Computed values

Calculations on a sheet of As2S3 (space group P-1) (2 layers) with PBE+D3(BJ) yield a hole mass (harmonic mean over directions) of 0.974 m_e.
Calculations on In$_3$Al$_2$GaN$_6$ (space group P31m) with AM05 yield a hole mass (harmonic mean over directions) of 0.361 m_e.
Calculations on orthorhombic GeS (space group Pnma) with vdW-DF-C09 yield a hole mass (harmonic mean over directions) of 0.366 m_e. When GeS (Pnma) is measured, the hole mass is 1.59 m_e (orthorhombic layered, along b, 77 K, ARPES).
With optB88-vdW, we obtain for a two-dimensional crystal of BiSbSeTe$_2$ (space group P2/m) (1-layer-thick film) (remark: doubtful) a hole mass (harmonic mean over directions) of 0.302 m_e.
Calculations on Zn$_2$Cd$_2$Se$_2$STe (space group Pmm2) with GGA-PBE (remark: doubtful) yield a hole mass (harmonic mean over directions) of 0.178 m_e.
With LDA, we obtain for a sheet of Mo2S3Te (space group Cm) (1 layer) a hole mass (harmonic mean over directions) of 1.806 m_e.
With vdW-DF-cx, we obtain for Cs3RbCl4 (space group Im-3m) a hole mass (harmonic mean over directions) of 1.259 m_e, a shear modulus (Hill average) of 13.68 GPa, a Young's modulus (Hill average) of 34.40 GPa, a highest zone-centre vibration of the computed cell of 140.1 cm⁻¹, an energy of mixing from RbCl and CsCl in the Pm-3m structure of 7.110 meV/atom and a Poisson's ratio (Hill average) of 0.257.
With PBE+D3(BJ), we obtain for PbSiCS (space group R3m) (remark: doubtful) a hole mass (harmonic mean over directions) of 0.798 m_e.
With optB88-vdW, we obtain for W3S4Se2 (space group Cm) a hole mass (harmonic mean over directions) of 0.732 m_e.
With PBE+D3(BJ), we obtain for Cd$_2$Al$_4$Se$_5$S$_3$ (space group Cm) (remark: doubtful) a hole mass (harmonic mean over directions) of 0.607 m_e.
With r²SCAN, we obtain for AlInGaSb$_3$ (space group P1) a hole mass (harmonic mean over directions) of 0.124 m_e and an energy of mixing from In2GaSb3 and Al2GaSb3 in the Cc structure of 1.801 meV/atom.
Calculations on In$_2$Ga$_4$P$_3$As$_3$ (space group Cm) with GGA-PBEsol yield a hole mass (harmonic mean over directions) of 0.121 m_e and an energy of mixing from In2PAs and Ga2PAs in the P3m1 structure of 3.882 meV/atom.